DFT results

At the hybrid DFT (HSE06) level, triclinic Br3CsInO4Re (P1) shows a theoretical direct band gap of 4.56 eV, a theoretical E_g (with SOC) of 4.44 eV, a mass density of 3.70 g/cm3 and an energy relative to competing phases of -7 meV per atom.
According to Boltzmann equation in the hybrid HSE06, monoclinic Cu3In2CmO6 (C2/m) (temperature: 300, grain: 50) (remark: without scattering by spins) has a HSE06-BTE ⟨κ_l⟩ at 300 K of 7.53 W/(m·K), a lattice thermal conductivity along the least conductive direction at 300 K (BTE, HSE06) of 6.35 W/(m·K), a max/min LTC anisotropy at 300 K (DFT-HSE06 + BTE) of 1.45 and a κ_l,avg (HSE06, T = 300 K, grain size 50 nm) of 3.8 W/(m·K).
At the HSE06, with r²SCAN's spin-orbit correction level, In2AsP (P-4m2) (wavelength: 850, thickness: 1500, diameter: 30, bias: 3, gap: HSE06, bands: hse06) shows a theoretical bandgap of the photodiode absorber of 0.82 eV.
According to r²SCAN+rVV10, trigonal B2MoS4 (P3) has a volume per atom of 16.1 Å^3/atom.
Experimentally, BCr (Cmcm) has a volume of 8.50 Å³/atom (diffraction). According to DFT (r2SCAN), tetragonal BCr has a volume per atom of 8.2 Å^3/atom.
At the r²SCAN, with independent particles level, hexagonal N6Si2Ta3 (P6_3/mmc) shows an imaginary refractive index k of the film at 248 nm of 1.28 and an index of refraction of the film at 248 nm of 2.74.
In experiments on BaO3Ru (3C cubic perovskite, Pm-3m), the saturation moment per atom is 0.16 μB. At the DFT (r2SCAN) level, nine-layer rhombohedral BaO3Ru (remark: the magnetic order is undecided) shows a net spin moment of 0.13 μB/atom.
According to DFT (r2SCAN), a rock-salt MgTe(210) slab has a surface energy of 0.39 J/m^2.
At the r²SCAN+rVV10 level, a rhombohedral BiTe3Y(0001) slab (R-3m) shows a surface energy of 0.14 J/m^2.
According to r²SCAN+U, WSi2O6 (I-42m) has a volume per atom of 22.3 Å^3/atom.
At the r²SCAN, from the Fermi surface level, tetragonal Au7Cu4Ge (P4/mmm) shows an average plasma frequency of 6.80 eV.
At the DFT (r2SCAN) level, rhombohedral MoS2Se4W2 (R3m) (carriers: electrons, per-atom: 0.05) shows a T_c at 0.05 e/atom electron doping (r2SCAN) of 9.7 K, a superconducting critical temperature T_c at an electron doping of 0.05 per atom (anisotropic theory, r2SCAN) of 9.8 K, a r2SCAN λ_ep at 0.05 e⁻/atom doping of 1.01 and a logarithmic average phonon frequency ω_log at a doping of 0.05 electrons per atom in r2SCAN of 11.9 meV.
At the DFT (r2SCAN) level, Gd2YH3O3 (Imm2) shows a shear modulus of 76 GPa and a modulus of elasticity in tension of 191 GPa.
At the DFT (r2SCAN) level, tetragonal Ca2P3Pt7Sc (I-4m2) shows a ΔE_f of -1.15 eV per atom.
At the hybrid DFT (HSE06) level, orthorhombic CaO11V4 (Cmcm) (temperature: 300) shows a κ_L along c at 300 K (HSE06, phonon BTE) of 1.62 W/(m·K).
At the r²SCAN+U level, monoclinic HfO8SrV2 (P2_1/c) shows a bulk elastic modulus of 132 GPa.
At the DFT (PBEsol) level, Ti2NbGaH (P4/mmm) shows a volume per atom of 13.2 Å^3/atom.
According to DFT (r2SCAN), tetragonal Cu5LiRb2Se6 (P-4m2) has a reflectance contrast between polarisations at 555 nm of 1 points.
According to r²SCAN+rVV10, orthorhombic AgRb2Se4V (Fddd) has a bulk elastic modulus of 20 GPa.
According to DFT (r2SCAN), hexagonal AlB8Sc3 (P6/mmm) (spin-orbit: if heavy) has a r2SCAN electron-phonon resistivity at 300 K in the lowest-resistivity direction, including any SOC correction of 15.15 μΩ-cm, a maximum-to-minimum directional resistivity ratio from r2SCAN with any spin-orbit coupling correction of 1.17, a ρ_ph(77 K) from Ziman's formula (r2SCAN, with any SOC correction) of 0.55 μΩ-cm, a temperature coefficient of the phonon-limited resistivity at 300 K of 0.539 % per K, an electron Drude lifetime τ_D at T = 300 K from r2SCAN, with spin–orbit correction if any of 16.8 fs and a plasma frequency (r2SCAN, with any SOC correction) of 4.16 eV.
According to r²SCAN+U, orthorhombic B8MgNiO14 (Amm2) has a volume per atom of 7.5 Å^3/atom.
According to DFT (r2SCAN), tetragonal Al14SiTa2Zn3 (P4/mmm) has an intermediate-to-maximum principal plasma frequency ratio of 1, a fraction of incident solar radiation absorbed by a flat surface of 21 %, a visible light transmittance of a film 10 nm thick of 11 %, a −Re(ε)/Im(ε) at a wavelength of 633 nm of 0.97, a reflectance at 633 nm of 80 % and a reflectance contrast between polarisations at 633 nm of 0 points.
According to DFT (r2SCAN), orthorhombic Cu3InO7Pb2 (Pmmm) has a volume per atom of 12.5 Å^3/atom.
At the r²SCAN, for the best-conducting or the mean polarisation level, tetragonal NaO2Zn2 (I4/mmm) shows a threshold energy for interband transitions to give ε″ = 1 (most conductive or averaged polarisation) of 4.30 eV and a lowest plasmon energy ħω_p (highest-conductivity or averaged polarization) of 2.22 eV.